First-principles data

MoNb2Se3Te3 in P3m1 was studied in r2SCAN+rVV10, where its atomic volume equals 24 Å³ per atom.
Within SevenNet-l3i5 (machine-learned potential), CrFeH in Pmma, orthorhombic is found to have an atomic volume of 8 Å³ per atom.
Within r2SCAN meta-GGA, PtPd2Au in P4/mmm, tetragonal (+3% biaxial strain in the (001) plane) is found to have an atomic volume of 16 Å³ per atom.
Within HSE03, ScTi2N3 in P-3m1 is found to have an atomic volume of 10 Å³ per atom.
Measurements on TiIr3 (Pm-3m) at ambient pressure find a volume of 14.36 Å³/atom (diffraction). L12 TiIr3 in Pm-3m, cubic (at 6 GPa) was studied in HSE06 hybrid DFT, where its atomic volume equals 14 Å³ per atom.
Within r2SCAN meta-GGA, Sn2C13Si in P3m1, trigonal is found to have an atomic volume of 9 Å³ per atom.
VZrInAl in P4mm was studied in HSE06 hybrid DFT, where its atomic volume equals 18 Å³ per atom.
Experiment gives C11H8BrN3O (P-1) at ambient pressure a volume of 11.07 Å³/atom (298 K, diffraction). Within HSE06+D3, C11H8BrN3O in P-1, triclinic (at 2 GPa) is found to have an atomic volume of 10 Å³ per atom.
Within r2SCAN meta-GGA, Pd15AgSn4 in P4/mmm, tetragonal is found to have an atomic volume of 16 Å³ per atom.
SrCoMgGa2 in P4/mmm, tetragonal was studied in GGA-PBEsol, where its atomic volume equals 20 Å³ per atom.
Within GGA-PBEsol, ScInAl2O6 in Cm, monoclinic is found to have an atomic volume of 11 Å³ per atom.
In the lab, unstrained Mo3Te4 (R-3) shows a volume of 24.94 Å³/atom (293 K, diffraction). Mo3Te4 in R-3, rhombohedral (-1.6% biaxial strain in the (11-20) plane) was studied in r2SCAN meta-GGA, where its atomic volume equals 26 Å³ per atom.
SnSi7C2 in Cm was studied in GGA-PBEsol, where its atomic volume equals 17 Å³ per atom.
Within r2SCAN meta-GGA, Zr2CdN in Cmcm, orthorhombic is found to have an atomic volume of 17 Å³ per atom.
Within SevenNet-0 (machine-learned potential), SiGe3N4O2 in P1, triclinic is found to have an atomic volume of 14 Å³ per atom.
Zr4Pd5In in P4/mmm was studied in HSE06 hybrid DFT, where its atomic volume equals 19 Å³ per atom.
Within DFT-LDA, KLaNb2O6 in I-42m, tetragonal is found to have an atomic volume of 12 Å³ per atom.
As measured, C10H8N2S2 (P21/c) at ambient pressure has a volume of 10.94 Å³/atom (153 K, diffraction). C10H8N2S2 in P21/c, monoclinic (at 1.5 GPa) was studied in PET-MAD-S 1.6+D3(BJ) (machine-learned potential), where its atomic volume equals 10 Å³ per atom.
Experiment gives Ti3Pt (Pm-3n) a volume of 15.91 Å³/atom (diffraction). Ti3Pt in Pm-3n, cubic was studied in r2SCAN meta-GGA, where its atomic volume equals 16 Å³ per atom.
Cs2ScAlF4Cl4 in I4/mmm was studied in SG4, where its atomic volume equals 22 Å³ per atom.
EuCd2 in Imma, orthorhombic was studied in MACE-MPA-0 (machine-learned potential), where its atomic volume equals 28 Å³ per atom.
Ga6AsP5 in C222, orthorhombic was studied in GFN1-xTB (tight binding), where its atomic volume equals 23 Å³ per atom.
Within HSE06 hybrid DFT, Ag2CdSiS2Se2 in C2, monoclinic (-0.8% biaxial strain in the (001) plane) is found to have an atomic volume of 24 Å³ per atom.
Within GGA-PBEsol, Ga7N2P2As3 in R3m is found to have an atomic volume of 19 Å³ per atom.